crystal & space group & case & functional & result & lab value \\
\hline
La3Mo2N6 & I4/mmm & - & r2SCAN & volume 14.6 Å3/atom & - \\
Cs$_{3}$Sn$_{2}$F$_{7}$ & Fmm2 & - & r2SCAN & computed bandgap energy 3.82 eV & - \\
K$_{2}$RhC$_{6}$Sb$_{2}$ & P$\bar{3}$m1 & - & r2SCAN & bulk resistivity at room temperature 24.7 micro-ohm cm & - \\
Ba2YCu3O7 & Pmmm & - & PBEsol & E$_{f}$ -1.91 eV/atom & formation enthalpy -2660 kJ/mol (solution calorimetry) \\
Ba4CdPb6 & P-6m2 & - & r2SCAN+rVV10 & volume 38.0 Å3/atom & - \\
Ba$_{3}$Ca$_{2}$Au$_{2}$Te$_{2}$ & R$\bar{3}$m & wavelength: 633, thickness: 10 & PBEsol & CIELAB yellow-blue coordinate b* -14; C* value in CIELAB colour space 29; solar absorptance α$_{s}$ (flat surface) 59 %; VLT of a 10 nm film 74 %; hyperbolic bandwidth 0.00 eV & - \\
Li$_{3}$N & P6/mmm & gap: HSE06 & the Bethe-Salpeter equation (on r2SCAN's bands, from HSE06's gap) & first bright exciton energy (based on the HSE06 gap) 2.05 eV & - \\
ordered K$_{2.5}$Li$_{2.5}$Sb & P3m1 & - & phonons alone in r2SCAN, at 300 K & electron mean free path λ at 300 K (r2SCAN) 31.7 nm & - \\
AcAgO$_{2}$ & R$\bar{3}$m & - & r2SCAN+rVV10 & E$_{f}$ -2.32 eV/atom & - \\
Ac$_{2}$Cu & P$\bar{3}$m1 & - & PBE & computed bandgap energy 0.00 eV & - \\
K$_{2}$MoO$_{4}$(CO$_{2}$) & C2 & - & HSE06 & computed bandgap energy 6.14 eV & - \\
BeV2O6 & I-42d & - & DD-r2SCANH & offset of the lowest direct gap above the band gap computed with DD-r²SCANH 0.00 eV & - \\